Rb3PdH5 (P4/mbm): theory against experiment

### Volume
| source | value | notes |
|---|---|---|
| r²SCAN | 19.98 Å³/atom | calculated |
| PBE | 20.79 Å³/atom | calculated |
| experiment | 20.24 Å³/atom | diffraction |